Calculated properties

DFT-HSE06 predicts that CsTlSiS₃ in C2/m has a calculated smallest direct gap of 3.68 eV. DFT-r2SCAN predicts that Hg3Pb4 in I4/mmm has a formation enthalpy of 0.03 eV per atom. DFT-r2SCAN predicts that the (211) surface of Hf2NbSi2 in P4/mbm has a work function of 4.03 eV. In the lab, CuNbO3 (C2/m) shows a band gap of 1.89 eV (powder, diffuse reflectance). r2SCANh predicts that CuNbO₃ in C2/m has a calculated energy band gap of 2.00 eV.